crystal & space group & case & functional & result & observed \\
\hline
YVO4 & I41/amd, No. 141 & - & GGA-PBEsol & average volume per atom 13.2 A^3/atom & volume = 13.28 Å³/atom (diffraction) \\
ZnLa & Pm-3m, No. 221 & at the lattice parameters of MgLa & r²SCAN & electron-phonon coupling parameter 1.131; electron mean free path at 300 K 1.865 nm & - \\
GaB2As2Sb & I-4m2, No. 119 & - & r²SCAN & average electron effective mass 0.20 m_0 & - \\
AlB2 & P6/mmm, No. 191 & - & r²SCAN & ρλ along the c-axis 6.742 10⁻¹⁶ Ω m² & - \\
CoB & Pm-3m & - & RPBE & density of states within about 0.2 eV of the Fermi energy 0.452 states/eV per atom; average Fermi velocity 2.780 10⁵ m/s; direction-averaged Drude plasma frequency 4.949 eV; product of resistivity and electron mean free path, averaged over directions 11.39 10⁻¹⁶ Ω m² & - \\
Cs2PtC2 & P-3m1, No. 164 & - & MS2 & lowest zone-center optical phonon frequency (negative if imaginary) 25.51 cm⁻¹ & - \\
rock-salt HfC & Fm-3m & -1% biaxial strain in the (001) plane & PET-OMAD-S (machine-learned potential) & strain energy 4.474 meV per atom; average in-plane stress (tensile positive) -5.985 GPa & - \\
SbI & P63/mmc & - & GGA-PBEsol & ρ_calc 7.000 g/cm3; average nearest-neighbor distance 3.300 Å; a-axis lattice constant 3.669 Å; c 10.12 Å; avg. NN distance at the Sb site (6 neighbors) 3.300 Å & - \\